With DFT (r2SCAN), we obtain for Zr₃Au₂Al (space group Fd3̄m, #227) a magnetic moment per atom of 0.00 μB per atom.
Calculations on RbAcSnO4 (space group I4mm) with r2SCANh yield a heat of formation of -2.46 eV/atom.
With DFT (PBE), we obtain for CoCl2 (space group Pbca) a heat of formation of -0.53 eV/atom. As measured, CoCl2 (R-3m) has a formation enthalpy of -326 kJ/mol (298 K).
Calculations on B2 ScPt (space group Pm3̄m, #221) with DFT (PBE) yield a bulk elastic modulus of 138 GPa.
With r2SCAN+rVV10, we obtain for AgHgBr3 (space group Cm) a magnetic moment per atom of 0.00 μB per atom.
With DFT (r2SCAN), we obtain for CsAgSe (space group P4/nmm) a crystal density of 5.74 g/cc, a decomposition energy ΔEd (compound minus competing phases) of 36 meV atom⁻¹ and a cohesive energy Ec of 2.81 eV/atom.
With DFT (r2SCAN), we obtain for orthorhombic potassium cyanide (space group Pmmn, #59) a crystal density of 1.60 g/cc, a decomposition energy ΔEd (compound minus competing phases) of 121 meV atom⁻¹ and a cohesive energy Ec of 4.79 eV/atom. When KCN (cubic, Fm-3m) is measured, the density is 1.52 g/cm³ (298 K).
With hybrid DFT (HSE06), we obtain for RbPtTl3Pb (space group Pmm2) a heat of formation of -0.10 eV/atom.
Calculations on SiNHCl₇ (space group P1, #1) with r2SCAN+D4 yield a volume of 25.3 A^3/atom.
With DFT (PBE), we obtain for ScOsSi (space group P-62m) a heat of formation of -0.81 eV/atom.
Calculations on Cs₂Mn₂O₃N (space group R3, #146) with r2SCAN+rVV10 yield a volume of 17.8 A^3/atom.
With r2SCAN+rVV10, we obtain for BaMnSbF (space group P4/nmm, #129) a maximum spin polarization of the current over all directions of 0.0 %, a max. AM spin splitting of 0.00 eV and an average AM spin splitting of 0.000 eV.
Calculations on cubic cesium lithium molybdate with hybrid DFT (HSE06) yield a computed minimum vertical gap between the valence and conduction bands of 6.12 eV. Experimentally, it has an optical gap of 4.2 eV (single crystal, optical absorption edge).
With hybrid DFT (HSE06), we obtain for Cs₄PbSnBi₄ (space group I222, #23) a computed minimum vertical gap between the valence and conduction bands of 0.83 eV, a crystal density of 5.46 g/cc and a decomposition energy ΔEd (compound minus competing phases) of 39 meV atom⁻¹.
Calculations on LuMgAl (space group Imma, #74) with DFT (PBE) yield a magnetic moment per atom of 0.00 μB per atom.
With DFT (r2SCAN), we obtain for Pt₂Al (space group Pnma, #62) a computed bandgap of 0.00 eV.
Calculations on TiVAl6 (space group P4/mmm) with DFT (r2SCAN) yield a computed bandgap of 0.00 eV.
Calculations on Hf₆Hg₂Se (space group P6̄2m, #189) with DFT (r2SCAN) yield a crystal density of 13.78 g/cc, a decomposition energy ΔEd (compound minus competing phases) of 102 meV atom⁻¹, a cohesive energy Ec of 4.95 eV/atom and a density of states at the Fermi level of 0.58 per eV per atom.
Calculations on Li₂CdHfS₄ (space group Pmn2₁, #31) with hybrid DFT (HSE06) yield a computed bandgap of 3.87 eV.
With r2SCAN+U, we obtain for NiMn₂F₆ (space group P1̄, #2) a heat of formation of -2.69 eV/atom.
With r2SCAN+U, we obtain for Na2Co(SeO4)2·2H2O (space group P-1) a heat of formation of -1.27 eV/atom.
Calculations on Cs₃TlPb₄ (space group Cmcm, #63) with DFT (r2SCAN) yield a magnetic moment per atom of 0.00 μB per atom.
Calculations on CaMgZnAs₂ (space group P2/m, #10) with an optimally tuned hybrid with spin-orbit coupling yield a computed bandgap of 1.48 eV.
Calculations on BiBeCl₅ (space group Cmcm, #63) with r2SCAN+rVV10 yield a computed bandgap of 2.91 eV.
Calculations on LiIr₂Sn (space group Fm3̄m, #225) with DFT (r2SCAN) yield a shear elastic modulus of 90 GPa and a Young's modulus of 235 GPa.
With r2SCAN+rVV10, we obtain for Na₄(O₂)(OH)₂ (space group Cmce, #64) a volume of 12.6 A^3/atom.
With DFT (r2SCAN), we obtain for CaPtAl (space group Pnma) a bulk elastic modulus of 90 GPa.
Calculations on CaNi₃P₂ (space group P3̄m1, #164) with DFT (r2SCAN) yield a volume of 13.9 A^3/atom.
With DFT (r2SCAN), we obtain for VIr₂ (space group Pnma, #62) a volume of 13.8 A^3/atom.
With r2SCAN+U, we obtain for titanium difluoride (space group P4₂/mnm, #136) a maximum spin polarization of the current over all directions of 0.0 %, a max. AM spin splitting of 0.00 eV, an average AM spin splitting of 0.000 eV and an energy of the lowest non-altermagnetic order relative to the lowest altermagnetic order of -9.7 meV per magnetic atom.
Calculations on RbPrSe₂ (space group R3̄m, #166) with DFT (PBE) yield a heat of formation of -1.73 eV/atom.
Calculations on CuZnI3 (space group C2221) with r2SCAN+rVV10 yield a crystal density of 5.30 g/cc, a decomposition energy ΔEd (compound minus competing phases) of 4 meV atom⁻¹ and a cohesive energy Ec of 2.51 eV/atom.